According to r2SCAN, an AsPtSb(001) slab [P2_13, no. 198] (9.3 Å film) has a work function φ of 5.04 eV.

At the LDA level, V(Se)[0] (site 2 of 2) in a sheet of Mo4S5Se2Te (36-atom cell) (remark: doubtful) shows an EA of 4.48 eV.

Experiment gives undoped SiO2 (P3121) a band gap of 8.6 eV (XPS valence edge plus core-level electron energy loss onset). At the DD-PBE0 level, N(O) (site 1 of 3) in SiO2 (silicon(IV) oxide) [I4_1/amd, no. 141] (3.12% N) (remark: doubtful) shows a calculated largest Eg near the Fermi energy of 6.994 eV.

At the r2SCAN+D3(BJ) level, SSeSn [P6_3mc, no. 186] shows a conduction-band effective mass of 0.35 m_e.